First-principles data

CaMnTe2 [C2/m], -0.75% uniaxial strain along [010] / SevenNet-l3i5 (machine-learned potential) / mean atomic volume: 29 Å³/atom
LaNi2P2 [I4/mmm], ε_[110] = -1%, uniaxial / PBE / unit cell dimension a: 3.994 Å / cell length c: 9.693 Å / D_calc: 6.834 g/cc / average nearest-neighbor distance: 2.462 Å / shortest bond length from La to its first coordination sphere: 3.080 Å / distance from La to its farthest first-shell neighbor: 3.140 Å; vs measured: unstrained LaNi2P2 (I4/mmm): a = 4.014, c = 9.647 Å (room-temperature powder XRD)